First-principles data

1. Zr<sub>6</sub>SnSi<sub>2</sub> in #58: DFT (r2SCAN) formation energy -0.6 eV per atom
2. CoPt4Zn5 in P4/m: DFT (r2SCAN) formation energy -0.5 eV per atom
3. Y2Mn2Te5 in Cm: r2SCAN+rVV10 density 5.18 g/cm³, energy above competing phases 22 meV/atom, cohesive energy 4.29 eV/atom
4. ZrNb<sub>3</sub>Fe<sub>8</sub> in #122: DFT (r2SCAN) volume 14 Å³ per atom
5. ZnTaN<sub>2</sub> in #51: DFT (r2SCAN) calculated band gap 0.0 eV
6. Ga<sub>2</sub>HfO<sub>5</sub> in #63: DFT (r2SCAN) density 6.91 g/cm³, energy above competing phases 89 meV/atom, cohesive energy 5.92 eV/atom
7. TlFeO(CO3) in P21212: r2SCAN+U formation energy -1.5 eV per atom
8. CoWO3(SeO4) in Cm, #8: r2SCAN+U+rVV10 net magnetic moment 0.0 μB per atom
9. (100) Cs<sub>5</sub>CuGe<sub>2</sub>S<sub>8</sub> surface in #71: DFT (r2SCAN) ionization potential 3.7 eV
10. cubic praseodymium trihydride: DFT (r2SCAN) formation energy -0.6 eV per atom
11. GaMoO<sub>4</sub> in #88: DFT (r2SCAN) largest atomic moment 0.63 μB, magnetisation 0.20 T, lead of parallel spins over the best other order 4 meV per magnetic atom
12. TaMoO in #5: DFT (r2SCAN) formation energy -1.5 eV per atom
13. Hf<sub>3</sub>V<sub>6</sub>MnAl<sub>2</sub> in #156, double counting: fixed, bands: r2scan, kelvin: 600: r2SCAN+DMFT at 600 K with a fixed double counting magnetic ions' share of the states at the poorer edge of the gap by DMFT, taken as 0 if there is no gap or a wide band sets it 0.00 %
14. ZrAg<sub>4</sub>As<sub>3</sub> in #8: r2SCAN+rVV10 volume 19 Å³ per atom
15. ZnGaBiSe in P3m1: r2SCAN+D4 shear modulus 26 GPa, Young's modulus 66 GPa
16. ZnW<sub>2</sub>O<sub>6</sub> in #31: r2SCAN+U net moment per magnetic atom with spins free to turn 0.00 μB
17. Z-phase CrNbN: DFT-PBEsol volume 11 Å³ per atom [experiment: volume = 11.36 Å³/atom (diffraction)]
18. ScHfNSe<sub>2</sub> in #166, non-spin-polarized: r2SCAN+rVV10 density 6.89 g/cm³, cohesive energy 6.11 eV/atom
19. LiAl3Si2N6 in Pmc21: hybrid DFT (HSE06) formation energy -1.3 eV per atom
20. BeZrSiO<sub>5</sub> in #14: DFT (r2SCAN) volume 10 Å³ per atom
21. La<sub>2</sub>NiSnS<sub>6</sub> in #14: r2SCAN+rVV10 density 5.23 g/cm³, energy above competing phases 45 meV/atom, cohesive energy 5.04 eV/atom
22. BaReO3 in Pnnm: hybrid DFT (HSE06) calculated band gap 1.9 eV
23. Th<sub>5</sub>Ir<sub>2</sub>Pt<sub>2</sub>Cd in #10: DFT (r2SCAN) net magnetic moment 0.0 μB per atom
24. (10-1) CaBe(CO<sub>3</sub>)<sub>2</sub> surface in #15: DFT (r2SCAN) surface energy 0.2 J/m²